In experiments on the (110) surface of InP (F-43m), the electron affinity is 4.4 eV ((110) face, derived from the photoelectric threshold). PBEsol predicts that the (110) surface of zinc-blende InP (F-43m) (16.6 Å film) has an E_vac − E_CBM of 4.2 eV. PBE+D3(BJ) gives a neutral vacant lithium site in MgLi (Amm2) (under -1.5% of biaxial strain in the (10-10) plane, 32-atom cell) a density of states within about 0.4 eV of the Fermi energy of 0.450 states/eV per atom.